We ran DFT-PBEsol on Al₃PAs₂ (space group P3m1) (biaxial ε∥ = +1%, (0001) plane) and found that its atomic volume is 22 Å³ per atom.

When Pb₂TiSnO₆ (space group P4/mmm) is calculated with SevenNet-l3i5 (machine-learned potential) (remark: without LO-TO splitting), the highest Γ-point phonon frequency is 733 cm^-1.

When Ba₂AlTaO₆ (space group Amm2) (keeping the Ba₂ScTaO₆ lattice) is calculated with DFT-PBE, the calculated minimum vertical band gap is 2.100 eV.

We ran DFT-PBEsol on beta-ZnP₂O₆ (-0.5% strain applied along the [010] axis) and found that its longest P–X distance (X = first-shell neighbor) is 1.616 Å and its average lateral strain is 0.106 %.

We ran PBEsol0 on BN (space group F4̄3m) (pressurized to 3 GPa) and found that its calculated minimum vertical band gap is 11.27 eV. In experiments on BN (hexagonal layered, P63/mmc), the smallest direct gap is 6.36 eV (film, 300 K, photocurrent excitation spectroscopy).

When HfZrSe₃Te (space group P3m1) (biaxial ε∥ = -0.5%, (0001) plane) is calculated with r2SCAN+D3(BJ), the a is 3.795 Å, the unit-cell parameter c is 12.71 Å, the D_calc is 6.644 g/cm^3, the mean nearest-neighbour (NN) spacing is 2.707 Å, the smallest first-neighbour distance of selenium is 2.646 Å and the longest Se–X distance (X = first-shell neighbor) is 2.693 Å.

We ran SevenNet-l3i5 (machine-learned potential) on SrZn₂Ge₂ (space group I4/mmm) and found that its atomic volume is 21 Å³ per atom.

We ran DFT (LDA) on TaCl₂Br₂ (space group Cm) (pressurized to 3 GPa) and found that its calculated band gap is 0.8 eV.

We ran PBE+U on CaCo₂O₃ (space group Pmmn) and found that its calculated Eg sampled on the k-grid (possibly larger than the full-zone gap, set to 0 when less than 0.1 eV) is 1.70 eV.

We ran MACE-MPA-0 (machine-learned potential) on SnZn4O5 (space group R3m) and found that its frequency of the lowest Γ-point optical mode (negative values denote imaginary frequencies) is 25.07 cm^-1.

We ran DFT-PBEsol on MgCdZnO₃ (space group P2₁) (biaxial ε∥ = -3%, (001) plane) (remark: doubtful: it relaxed to a cell whose proportions differ from the given one's by over 8%) and found that its atomic volume is 13 Å³ per atom.

When MgZnGeO4 (space group Imma) (+2% uniaxial strain along [100], other dimensions held) is calculated with DFT-PBEsol, the strain energy Es is 3.767 meV atom⁻¹ and the uniaxial stress (tension positive) is 5.865 GPa.

When wurtzite AlSb (space group P63mc) is calculated with TPSS, the c33 is 108.6 GPa and the c44 is 23.68 GPa.

We ran DFT-PBEsol on BaSrTi₂O₆ (space group Imm2) (-1.2% strain applied along the [100] axis) and found that its longest Ti–X distance (X = first-shell neighbor) is 2.051 Å and its average lateral strain is 0.221 %.

We ran DFT (LDA) on h-BN-type MgO (pressurized to 16 GPa) and found that its frequency of the lowest Γ-point optical mode (negative values denote imaginary frequencies) is 304.1 cm^-1.

When In3AlO6 (space group R32) (R3 order with 38% unlike pairs) is calculated with DFT-PBEsol, the atomic volume is 12 Å³ per atom.

We ran SevenNet-l3i5 (machine-learned potential) on Mg3Cd3Cu2O8 (space group Pmm2) (remark: without LO-TO splitting) and found that its highest Γ-point phonon frequency is 500 cm^-1.

We ran DFT-PBEsol on ZnSiN₂ (space group R3m) (biaxial ε∥ = +0.5%, (0001) plane) and found that its strain energy Es is 0.498 meV atom⁻¹ and its half-trace of the in-plane stress tensor (compression negative) is 2.020 GPa.

When Cu₂Cd₂N (space group P4/mmm) (pressurized to 6 GPa) is calculated with DFT-r2SCAN (remark: doubtful), the unit-cell parameter c is 4.928 Å.

We ran PET-OMat-S (machine-learned potential) on Ta₃Mn₃Sb₂ (space group Pmm2) (biaxial ε∥ = +2.4%, (010) plane) and found that its atomic volume is 17 Å³ per atom.

We ran RPBE on LiAsO₃ (space group R3̄c) (remark: doubtful) and found that its hole effective mass mh* harmonically averaged over directions is 1.495 m_0.

When Sn₄S₂SeTe (space group C2/m) (biaxial ε∥ = -0.5%, (100) plane) is calculated with DFT-PBEsol, the atomic volume is 26 Å³ per atom.

We ran DFT-PBE on NaLi₃H₄ (space group Pmmm) (biaxial ε∥ = -1.5%, (100) plane) and found that its frequency of the lowest Γ-point optical mode (negative values denote imaginary frequencies) is 148.7 cm^-1, its average high-frequency dielectric constant is 3.850 and its mean long-wavelength refractive index is 1.962.

When Ti₄TaC₂N₃ (space group R3m) is calculated with DFT-PBEsol, the formation energy is -1.4 eV atom⁻¹.

We ran DFT-PBE on Pt₆PbSb (space group P4/mmm) and found that its D_calc is 18.00 g/cm^3, its mean nearest-neighbour (NN) spacing is 2.871 Å, its a is 4.117 Å, its unit-cell parameter c is 8.158 Å and its mean distance d_avg of the 12 nearest atoms from the Pt site is 2.902 Å.

When half-Heusler TaFeSb is calculated with MACE-MPA-0+D3(BJ) (machine-learned potential), the formation energy is -0.2 eV atom⁻¹.

We ran DFT-PBEsol on CrRu₃Si₄ (space group R3) (keeping the CrCo₃Si₄ lattice) and found that its mean nearest-neighbour (NN) spacing is 2.280 Å and its mean distance d_avg of the 13 nearest atoms from the Ru site is 2.545 Å.

We ran revPBE on BiAs₃Se₂Te₄ (space group Imm2) and found that its atomic volume is 30 Å³ per atom.

We ran SCAN on Cs₂PtC₂ (space group P3̄m1) (+3% strain applied along the [0001] axis) and found that its atomic volume is 29 Å³ per atom. As measured, unstrained Cs2PtC2 (P-3m1) has a volume of 28.71 Å³/atom (diffraction).

We ran DFT-PBE on ZnSiAsSb (space group R3m) (biaxial ε∥ = -1%, (0001) plane) and found that its a is 4.130 Å, its unit-cell parameter c is 20.55 Å, its D_calc is 4.763 g/cm^3, its mean nearest-neighbour (NN) spacing is 2.521 Å, its smallest first-neighbour distance of arsenic is 2.493 Å and its longest As–X distance (X = first-shell neighbor) is 2.542 Å.

When BaSr₂Ta₃O₉ (space group Cmmm) (keeping the BaSr₂Ru₃O₉ lattice) is calculated with DFT-PBE, the mean nearest-neighbour (NN) spacing is 2.152 Å and the mean distance d_avg of the 6 nearest atoms from the Ta site is 1.996 Å.

We ran DFT-PBEsol on K₃TaNb₂O₉ (space group Cm) and found that its smallest first-neighbour distance of oxygen is 1.896 Å and its longest O–X distance (X = first-shell neighbor) is 2.114 Å.